Relaxed structures from a DFT study of P on O's site in Dy2O3 (Ia-3)

They can include metastable forms and reference structures, such as a clean host or a free molecule. Learned potentials proposed many of the starting structures, and made any amorphous part.

A periodic cell (Dy32O47P, charge +7), relaxed in r2SCAN with forces of up to 0.21 eV/Å left:
80
Lattice="0 0 -10.5989 0 10.5989 0 10.5989 0 0" pbc="T T T"
Dy 5.349 10.543 -10.585
Dy 8.021 2.307 -10.534
Dy 10.527 5.34 -10.527
Dy 5.382 5.407 -10.5
Dy 2.675 8.258 -10.527
Dy 10.508 10.478 -10.541
Dy 2.529 3.022 -10.341
O 3.73 1.331 -9.597
O 6.806 3.921 -9.578
O 1.467 6.689 -9.574
O 9.103 9.228 -9.582
O 9.63 1.46 -9.226
O 3.902 4.226 -9.238
O 6.34 6.789 -9.228
O 4.262 9.106 -9.217
O 6.683 1.038 -9.124
O 0.978 3.829 -9.143
O 9.199 6.381 -9.071
O 1.367 9.567 -9.094
Dy 5.342 2.639 -8.357
Dy 0.003 7.918 -8.285
Dy 7.646 5.283 -7.971
Dy 2.321 5.385 -7.981
Dy 3.004 10.526 -7.969
Dy 8.272 10.591 -7.983
Dy 10.554 2.654 -7.585
Dy 5.304 7.947 -7.639
O 9.222 4.232 -6.788
O 3.965 6.331 -6.814
O 6.689 9.532 -6.825
O 4.345 1.463 -6.706
O 6.295 3.797 -6.684
O 1.067 6.796 -6.678
O 9.53 9.075 -6.712
O 1.404 1.086 -6.642
O 9.097 1.328 -6.352
O 1.565 3.988 -6.424
O 6.824 6.673 -6.383
O 3.84 9.218 -6.307
Dy 2.721 2.402 -5.701
Dy 10.504 10.431 -5.45
Dy 7.96 2.97 -5.386
Dy 5.449 5.422 -5.405
Dy 5.435 10.504 -5.428
Dy 0.001 5.31 -5.316
Dy 2.666 7.565 -5.343
Dy 7.958 8.25 -5.318
O 9.106 6.671 -4.271
O 1.502 9.266 -4.331
O 6.783 1.319 -4.229
O 9.527 3.765 -3.969
O 6.341 9.055 -3.957
O 4.177 6.554 -3.901
O 9.241 9.558 -3.863
O 6.658 4.285 -3.842
O 1.306 6.438 -3.794
O 2.018 3.324 -3.68
O 3.697 1.534 -3.579
Dy 10.517 7.955 -2.988
Dy 5.773 2.609 -2.901
P 2.839 2.504 -2.701
Dy 8.283 5.367 -2.671
Dy 2.455 10.159 -2.67
Dy 7.69 10.506 -2.631
Dy 2.724 5.522 -2.513
Dy 5.367 7.842 -2.353
Dy 10.436 2.859 -2.285
O 3.813 3.379 -1.893
O 1.947 1.636 -1.795
O 9.385 1.063 -1.533
O 6.672 6.283 -1.48
O 4.024 9.427 -1.532
O 9.544 6.822 -1.372
O 1.121 9.149 -1.378
O 6.486 1.471 -1.32
O 1.333 4.251 -1.284
O 9.058 3.955 -1.077
O 6.813 9.187 -1.08
O 3.799 6.61 -0.996
Dy 7.954 7.608 -0.002

A periodic cell (Dy64O95P, charge +7), relaxed in r2SCAN:
160
Lattice="-10.5989 -10.5989 0 -10.5989 0 -10.5989 0 -10.5989 -10.5989" pbc="T T T"
O -12.099 -11.959 -20.143
O -14.866 -14.419 -19.823
O -17.246 -16.972 -19.693
Dy -13.589 -15.902 -18.582
Dy -12.951 -10.603 -18.579
Dy -15.9 -13.219 -18.239
Dy -10.633 -7.921 -18.24
O -17.23 -14.859 -17.374
O -14.533 -11.654 -17.397
O -16.83 -19.72 -17.258
O -11.674 -12.116 -17.289
O -14.912 -17.376 -17.235
O -9.188 -9.508 -17.234
O -19.631 -17.217 -17.037
O -14.373 -14.502 -16.959
O -12.068 -9.257 -16.951
Dy -18.477 -18.791 -16.311
Dy -13.206 -18.193 -15.955
Dy -15.745 -15.74 -15.984
Dy -10.719 -10.749 -16.043
Dy -10.604 -15.903 -15.886
Dy -18.555 -13.593 -15.904
Dy -13.284 -12.897 -15.891
O -9.1 -11.926 -14.942
O -14.392 -9.261 -14.855
O -14.419 -19.861 -14.817
O -12.106 -14.506 -14.844
O -11.632 -6.846 -14.553
O -11.684 -17.393 -14.526
O -17.024 -14.643 -14.467
O -14.879 -12.142 -14.522
O -14.546 -16.892 -14.4
O -19.896 -14.809 -14.374
O -9.231 -14.812 -14.401
O -11.951 -11.623 -14.438
O -8.588 -7.271 -14.278
O -6.909 -9.06 -14.171
Dy -10.648 -13.292 -13.614
Dy -15.435 -18.58 -13.506
Dy -8.162 -11.037 -13.272
Dy -13.584 -10.606 -13.26
P -7.77 -8.092 -13.297
Dy -12.959 -5.255 -13.269
Dy -12.87 -15.88 -13.229
Dy -2.916 -10.691 -13.206
Dy -18.47 -15.657 -13.091
Dy -10.585 -18.566 -12.917
Dy -15.889 -13.27 -12.904
Dy -5.239 -13.332 -12.928
Dy -10.778 -7.734 -12.851
O -6.797 -7.214 -12.491
O -8.66 -8.962 -12.391
O -11.966 -20.156 -12.069
O -9.229 -16.956 -12.101
O -14.545 -14.907 -12.063
O -17.255 -11.705 -12.081
O -6.582 -11.704 -12.129
O -11.824 -9.534 -12.143
O -11.631 -14.377 -11.978
O -9.486 -12.043 -11.993
O -14.793 -9.135 -11.966
O -20.144 -12.115 -11.937
O -4.184 -9.094 -11.899
O -9.266 -6.345 -11.864
O -11.661 -3.806 -11.946
O -14.39 -12.013 -11.668
O -12.138 -6.643 -11.651
O -12.107 -17.264 -11.645
O -17.418 -14.574 -11.567
O -6.775 -14.539 -11.646
O -3.799 -11.974 -11.635
Dy -7.943 -18.235 -10.61
Dy -10.58 -15.922 -10.604
Dy -13.226 -13.609 -10.606
Dy -18.558 -12.888 -10.558
Dy -21.182 -10.594 -10.596
Dy -15.877 -10.625 -10.612
Dy -13.25 -8.32 -10.577
Dy -15.896 -5.327 -10.608
Dy -13.264 -2.979 -10.572
Dy -15.817 -15.761 -10.462
Dy -7.913 -12.966 -10.545
Dy -10.71 -10.735 -10.531
Dy -5.269 -10.631 -10.549
Dy -2.58 -8.266 -10.543
Dy -10.684 -5.24 -10.504
Dy -8.076 -7.554 -10.312
O -9.101 -14.519 -9.567
O -12.096 -11.991 -9.57
O -6.894 -9.251 -9.616
O -14.361 -6.699 -9.553
O -3.834 -6.653 -9.56
O -17.369 -9.255 -9.524
O -9.133 -3.923 -9.542
O -9.545 -17.392 -9.233
O -14.838 -14.39 -9.206
O -16.931 -12.106 -9.189
O -6.348 -12.091 -9.237
O -11.57 -9.147 -9.248
O -1.038 -9.104 -9.197
O -6.716 -6.352 -9.216
O -11.964 -14.857 -9.101
O -9.246 -11.659 -9.134
O -14.481 -9.58 -9.114
O -3.959 -9.54 -9.091
O -9.631 -6.779 -9.116
O -12.004 -4.22 -9.055
O -9.214 -1.02 -9.046
Dy -10.591 -13.289 -8.26
Dy -15.845 -7.956 -8.341
Dy -5.3 -7.96 -8.28
Dy -10.606 -2.645 -8.301
Dy -8.241 -15.859 -8.02
Dy -18.154 -10.662 -7.979
Dy -12.878 -10.607 -7.936
Dy -7.64 -10.616 -7.92
Dy -8.334 -5.26 -7.89
Dy -2.954 -5.315 -7.918
Dy -5.291 -2.687 -7.584
Dy -10.614 -7.975 -7.538
O -14.495 -11.667 -6.811
O -9.237 -9.568 -6.787
O -12 -6.351 -6.779
O -1.348 -6.364 -6.789
O -6.674 -4.27 -6.814
O -9.525 -14.41 -6.66
O -11.642 -12.112 -6.679
O -6.361 -9.118 -6.697
O -4.252 -6.819 -6.693
O -9.564 -3.8 -6.67
O -3.795 -3.948 -6.354
O -6.807 -11.995 -6.347
O -12.13 -9.244 -6.329
O -9.118 -6.667 -6.314
O -6.745 -1.364 -6.285
Dy -15.737 -10.702 -5.418
Dy -10.602 -15.884 -5.315
Dy -13.202 -12.959 -5.311
Dy -10.57 -10.622 -5.282
Dy -5.322 -10.595 -5.3
Dy -7.947 -8.294 -5.276
Dy -2.683 -7.647 -5.311
Dy -5.299 -5.335 -5.291
Dy -7.93 -3.038 -5.323
O -1.488 -3.958 -4.263
O -9.098 -11.99 -4.234
O -6.784 -6.681 -4.247
O -9.555 -9.121 -3.924
O -6.345 -3.806 -3.938
O -4.236 -1.505 -3.946
O -11.974 -11.667 -3.808
O -6.663 -9.563 -3.796
O -3.915 -6.365 -3.823
Dy -10.632 -13.21 -2.951
Dy -5.298 -7.964 -2.978
Dy -8.271 -10.609 -2.641
Dy -7.611 -5.323 -2.646
O -3.913 -4.273 -1.484
O -6.339 -6.816 -1.367
O -9.096 -9.243 -1.042

A periodic cell (Dy32O47P, charge +7), relaxed in r2SCAN with forces of up to 0.26 eV/Å left:
80
Lattice="0 0 -10.5989 0 10.5989 0 10.5989 0 0" pbc="T T T"
Dy 10.585 5.331 -10.56
Dy 2.638 8.324 -10.59
Dy 2.643 2.976 -10.527
Dy 5.252 5.321 -10.527
Dy 7.911 7.632 -10.535
O 3.808 1.337 -9.567
O 6.841 3.91 -9.559
O 1.494 6.729 -9.566
O 9.13 9.181 -9.564
O 9.543 1.478 -9.262
O 6.722 0.977 -9.211
O 6.322 6.771 -9.191
O 4.223 9.099 -9.198
O 1.029 3.859 -9.032
O 3.911 4.189 -8.97
O 9.214 6.302 -9.037
O 1.341 9.63 -9.03
Dy 5.405 2.535 -8.503
Dy 10.573 7.956 -8.304
Dy 2.307 5.426 -8.083
Dy 7.589 5.306 -7.96
Dy 8.204 10.494 -8.03
Dy 3.039 10.552 -7.965
Dy 10.353 2.637 -7.684
Dy 5.248 7.855 -7.608
O 4.394 1.426 -6.754
O 6.605 9.474 -6.823
O 1.025 6.69 -6.675
O 9.498 9.01 -6.666
O 6.056 3.778 -6.567
O 9.138 4.158 -6.617
O 3.929 6.026 -6.554
O 1.272 1.303 -6.409
O 8.932 1.251 -6.445
O 6.837 6.688 -6.386
O 3.749 9.129 -6.357
Dy 3.898 3.394 -6.029
O 1.563 3.66 -5.811
Dy 7.682 2.796 -5.452
Dy 5.309 10.435 -5.425
Dy 10.541 5.453 -5.345
Dy 7.91 8.251 -5.284
Dy 10.348 10.403 -5.325
P 1.401 2.243 -5.174
Dy 2.625 7.564 -5.237
Dy 5.591 5.648 -4.966
O 0.078 2.225 -4.382
O 2.56 1.819 -4.301
O 1.415 9.299 -4.264
O 6.451 1.361 -4.226
O 9.064 6.587 -4.209
O 4.192 4.095 -4.096
O 6.307 9.042 -3.944
O 7.042 4.159 -3.784
O 1.301 6.301 -3.791
O 4.193 6.89 -3.829
O 9.164 9.501 -3.785
Dy 10.578 7.939 -2.925
Dy 5.528 2.867 -2.803
Dy 2.975 5.314 -2.559
Dy 2.274 10.513 -2.599
Dy 7.537 10.569 -2.638
Dy 8.254 5.44 -2.458
Dy 5.264 7.982 -2.243
Dy 0.028 2.637 -2.131
O 3.913 9.652 -1.584
O 9.229 1.031 -1.533
O 6.603 6.314 -1.48
O 6.354 1.473 -1.353
O 1.37 4.248 -1.39
O 1.077 9.144 -1.396
O 4.231 3.809 -1.266
O 9.547 6.843 -1.28
O 1.472 1.38 -1.129
O 9.152 3.916 -1.137
O 3.778 6.697 -0.983
O 6.784 9.213 -1.044
Dy 7.966 2.281 -0.048
Dy 5.302 10.569 -0.013
Dy 10.561 10.556 0.001

A periodic cell (Dy32O47P, charge +7), relaxed in HSE06:
80
Lattice="0 0 -10.5989 0 10.5989 0 10.5989 0 0" pbc="T T T"
Dy 2.662 2.918 -10.541
O 1.466 6.736 -9.675
O 6.898 3.889 -9.64
O 9.139 9.174 -9.58
O 3.871 1.343 -9.335
O 9.6 1.449 -9.266
O 6.354 6.75 -9.251
O 4.242 9.037 -9.257
O 6.785 0.949 -9.206
O 1.111 3.856 -9.077
O 9.22 6.297 -9.091
O 1.365 9.546 -9.111
O 4.007 4.204 -8.913
Dy 5.579 2.605 -8.56
Dy 10.566 7.904 -8.318
Dy 2.304 5.499 -8.226
Dy 7.637 5.288 -7.986
Dy 2.967 10.404 -8.034
Dy 8.311 10.519 -8.006
Dy 10.457 2.62 -7.702
Dy 5.311 7.84 -7.642
O 9.187 4.154 -6.799
O 6.641 9.515 -6.829
O 1.361 1.009 -6.683
O 1.075 6.589 -6.735
O 9.582 9.037 -6.673
O 6.134 3.59 -6.624
O 4.002 6.078 -6.587
O 9.103 1.289 -6.353
O 6.85 6.65 -6.389
O 3.791 9.141 -6.393
Dy 3.993 3.876 -6.284
O 1.714 3.336 -5.999
O 3.55 1.602 -5.672
P 2.032 1.874 -5.582
Dy 7.93 2.877 -5.293
Dy 10.532 5.245 -5.265
Dy 2.595 7.533 -5.283
Dy 8.005 8.228 -5.331
Dy 5.368 10.346 -5.336
Dy 10.441 10.419 -5.271
Dy 5.673 5.784 -4.769
O 6.544 1.307 -4.27
O 9.082 6.57 -4.285
O 1.455 9.197 -4.29
O 1.433 1.533 -4.216
O 4.101 4.184 -4.215
O 9.611 3.66 -3.975
O 6.325 8.975 -3.985
O 1.338 6.258 -3.82
O 4.163 6.968 -3.805
O 9.188 9.47 -3.798
O 6.813 4.191 -3.734
Dy 10.581 7.862 -2.981
Dy 5.404 2.782 -2.937
Dy 7.582 10.571 -2.661
Dy 8.392 5.232 -2.584
Dy 2.963 5.314 -2.573
Dy 2.247 10.453 -2.615
Dy 0.071 2.668 -2.315
Dy 5.3 7.981 -2.206
O 9.287 1.006 -1.619
O 6.665 6.283 -1.592
O 3.944 9.672 -1.594
O 6.344 1.487 -1.396
O 1.415 4.207 -1.407
O 9.577 6.75 -1.353
O 1.068 9.094 -1.441
O 4.234 3.75 -1.308
O 1.561 1.327 -1.122
O 9.223 3.838 -1.073
O 3.82 6.666 -0.986
O 6.812 9.233 -1.046
Dy 8.041 2.232 -0.118
Dy 2.653 8.297 -0.062
Dy 10.583 10.548 -0.058
Dy 5.337 5.292 -0.037
Dy 10.578 5.257 -0.002
Dy 7.963 7.586 -0.022
Dy 5.332 10.572 -0.009

A periodic cell (Dy32O47P, charge +6, net moment 1 μB), relaxed in HSE06 with forces of up to 0.13 eV/Å left:
80
Lattice="0 0 -10.5989 0 10.5989 0 10.5989 0 0" pbc="T T T"
Dy 5.363 5.328 -10.571
Dy 7.972 7.649 -10.566
Dy 5.295 0.026 -10.525
Dy 7.875 2.392 -10.526
Dy 2.765 3.084 -10.522
Dy 0.014 5.301 -10.494
Dy 2.821 8.198 -10.42
Dy 0.025 0.073 -10.204
O 3.76 1.374 -9.561
O 6.838 3.946 -9.533
O 1.507 6.673 -9.526
O 9.151 9.309 -9.504
O 9.51 1.577 -9.207
O 1.086 3.779 -9.199
O 6.388 6.821 -9.207
O 4.296 9.099 -9.172
O 6.658 1.072 -9.081
O 3.963 4.281 -9.094
O 9.241 6.367 -9.075
O 1.418 9.53 -9.084
Dy 5.334 2.703 -8.273
Dy 0.006 7.89 -8.254
Dy 3.051 0.006 -7.92
Dy 8.217 0.027 -7.891
Dy 2.35 5.313 -7.924
Dy 7.635 5.31 -7.926
Dy 0.015 2.703 -7.567
Dy 5.325 7.916 -7.588
O 9.238 4.242 -6.785
O 3.972 6.327 -6.781
O 6.668 9.543 -6.775
O 1.442 1.076 -6.724
O 4.309 1.522 -6.704
O 6.377 3.797 -6.651
O 1.086 6.827 -6.659
O 9.517 9.044 -6.623
O 9.178 1.307 -6.292
O 1.508 3.948 -6.326
O 6.841 6.676 -6.317
O 3.803 9.242 -6.308
Dy 0.116 10.461 -5.565
Dy 5.324 0.008 -5.357
Dy 2.843 2.437 -5.448
Dy 0.008 5.332 -5.377
Dy 7.965 2.974 -5.293
Dy 5.353 5.305 -5.284
Dy 2.728 7.565 -5.301
Dy 7.87 8.233 -5.327
O 6.746 1.385 -4.248
O 3.86 3.948 -4.249
O 9.152 6.775 -4.202
O 1.508 9.165 -4.196
O 3.86 1.124 -3.876
O 9.618 3.863 -3.945
O 4.304 6.796 -3.896
O 6.352 9.119 -3.908
O 6.731 4.262 -3.784
O 1.422 6.233 -3.808
O 9.369 9.791 -3.506
O 0.506 0.993 -3.447
Dy 5.322 2.725 -2.983
Dy 0.096 7.681 -3.005
Dy 2.596 10.473 -2.788
Dy 7.317 0.014 -2.626
P 10.25 0.045 -2.588
Dy 3.078 5.301 -2.625
Dy 8.266 5.346 -2.636
Dy 0.014 3.007 -2.319
Dy 5.322 7.892 -2.268
O 9.378 0.909 -1.664
O 0.507 9.724 -1.699
O 6.734 6.377 -1.462
O 1.438 4.286 -1.436
O 3.838 9.479 -1.424
O 6.359 1.511 -1.342
O 4.319 3.829 -1.345
O 9.656 6.812 -1.319
O 9.121 3.893 -1.07
O 3.848 6.671 -0.996
O 6.742 9.244 -1.001

A periodic cell (Dy32O47P, charge +7), relaxed in DD-RSH-CAM:
80
Lattice="0 0 -10.5989 0 10.5989 0 10.5989 0 0" pbc="T T T"
Dy 2.659 2.917 -10.54
O 1.465 6.735 -9.671
O 6.896 3.889 -9.639
O 9.14 9.174 -9.577
O 3.872 1.343 -9.332
O 9.599 1.448 -9.263
O 4.237 9.038 -9.254
O 6.785 0.954 -9.206
O 6.356 6.748 -9.248
O 1.114 3.856 -9.076
O 9.219 6.299 -9.093
O 1.366 9.543 -9.113
O 4.003 4.199 -8.908
Dy 5.578 2.606 -8.562
Dy 10.566 7.904 -8.318
Dy 2.306 5.5 -8.227
Dy 7.637 5.287 -7.984
Dy 2.962 10.404 -8.034
Dy 8.311 10.52 -8.006
Dy 10.46 2.618 -7.7
Dy 5.31 7.84 -7.642
O 9.188 4.151 -6.797
O 6.643 9.512 -6.826
O 1.367 1.014 -6.67
O 1.08 6.585 -6.736
O 9.581 9.041 -6.675
O 6.13 3.593 -6.626
O 3.998 6.075 -6.586
O 9.108 1.29 -6.354
O 6.848 6.652 -6.389
O 3.793 9.144 -6.395
Dy 3.99 3.874 -6.283
O 1.72 3.317 -5.998
O 3.533 1.606 -5.673
P 2.032 1.869 -5.584
Dy 7.926 2.878 -5.293
Dy 10.534 5.243 -5.264
Dy 2.597 7.534 -5.284
Dy 8.006 8.229 -5.331
Dy 5.369 10.348 -5.337
Dy 10.443 10.42 -5.273
Dy 5.673 5.784 -4.772
O 6.537 1.31 -4.266
O 9.086 6.573 -4.284
O 1.454 9.198 -4.287
O 1.44 1.529 -4.233
O 4.107 4.183 -4.217
O 9.607 3.665 -3.974
O 6.325 8.978 -3.984
O 1.34 6.26 -3.822
O 4.164 6.963 -3.806
O 9.189 9.471 -3.801
O 6.815 4.197 -3.74
Dy 10.581 7.863 -2.98
Dy 5.411 2.789 -2.929
Dy 7.583 10.57 -2.661
Dy 8.392 5.234 -2.586
Dy 2.965 5.314 -2.575
Dy 2.246 10.454 -2.617
Dy 0.071 2.668 -2.318
Dy 5.3 7.98 -2.207
O 9.286 1.009 -1.617
O 6.666 6.284 -1.591
O 3.94 9.669 -1.593
O 6.346 1.485 -1.395
O 1.416 4.205 -1.407
O 9.575 6.749 -1.354
O 1.07 9.097 -1.442
O 4.231 3.753 -1.306
O 1.558 1.329 -1.129
O 9.224 3.838 -1.077
O 3.821 6.667 -0.987
O 6.809 9.231 -1.048
Dy 8.044 2.234 -0.117
Dy 2.65 8.295 -0.063
Dy 10.582 10.547 -0.059
Dy 5.338 5.294 -0.036
Dy 10.578 5.257 -0.003
Dy 7.963 7.586 -0.022
Dy 5.331 10.569 -0.007

A periodic cell (Dy32O47P, charge +6, net moment 1 μB), relaxed in DD-RSH-CAM with forces of up to 0.23 eV/Å left:
80
Lattice="0 0 -10.5989 0 10.5989 0 10.5989 0 0" pbc="T T T"
Dy 5.365 5.327 -10.57
Dy 7.97 7.646 -10.566
Dy 5.297 0.027 -10.526
Dy 7.877 2.392 -10.525
Dy 2.771 3.094 -10.515
Dy 0.013 5.299 -10.496
Dy 2.827 8.19 -10.411
Dy 0.016 0.06 -10.209
O 3.766 1.379 -9.555
O 6.84 3.945 -9.532
O 1.505 6.675 -9.523
O 9.15 9.301 -9.498
O 9.511 1.568 -9.21
O 1.089 3.783 -9.198
O 6.388 6.82 -9.204
O 4.297 9.105 -9.168
O 6.663 1.075 -9.083
O 3.968 4.287 -9.088
O 9.241 6.368 -9.077
O 1.417 9.527 -9.09
Dy 5.337 2.705 -8.273
Dy 0.004 7.89 -8.252
Dy 3.05 0.009 -7.92
Dy 8.217 0.025 -7.891
Dy 2.351 5.315 -7.924
Dy 7.635 5.311 -7.927
Dy 0.015 2.702 -7.569
Dy 5.325 7.918 -7.588
O 9.237 4.24 -6.785
O 3.969 6.333 -6.777
O 6.67 9.541 -6.772
O 1.442 1.08 -6.719
O 4.313 1.519 -6.707
O 6.378 3.8 -6.652
O 1.088 6.827 -6.658
O 9.515 9.05 -6.62
O 9.179 1.311 -6.297
O 1.507 3.947 -6.328
O 6.839 6.678 -6.32
O 3.804 9.242 -6.309
Dy 0.114 10.466 -5.561
Dy 2.85 2.444 -5.457
Dy 5.324 0.008 -5.355
Dy 0.006 5.334 -5.378
Dy 7.963 2.974 -5.293
Dy 5.352 5.306 -5.284
Dy 2.726 7.569 -5.299
Dy 7.87 8.23 -5.329
O 6.745 1.383 -4.244
O 3.859 3.947 -4.246
O 9.15 6.775 -4.201
O 1.499 9.168 -4.19
O 3.857 1.123 -3.878
O 9.612 3.869 -3.946
O 4.3 6.794 -3.894
O 6.358 9.118 -3.907
O 6.73 4.259 -3.786
O 1.419 6.24 -3.809
O 9.384 9.799 -3.493
O 0.501 0.978 -3.436
Dy 5.322 2.722 -2.981
Dy 0.092 7.684 -3.002
Dy 2.601 10.467 -2.792
Dy 7.323 0.013 -2.626
P 10.255 0.043 -2.59
Dy 3.074 5.302 -2.625
Dy 8.261 5.345 -2.636
Dy 0.008 3.004 -2.33
Dy 5.32 7.894 -2.27
O 9.395 0.897 -1.677
O 0.501 9.736 -1.715
O 6.732 6.381 -1.462
O 1.435 4.272 -1.438
O 3.833 9.478 -1.422
O 6.367 1.51 -1.343
O 4.317 3.832 -1.347
O 9.651 6.808 -1.322
O 9.122 3.889 -1.074
O 3.848 6.671 -0.998
O 6.739 9.244 -1.006
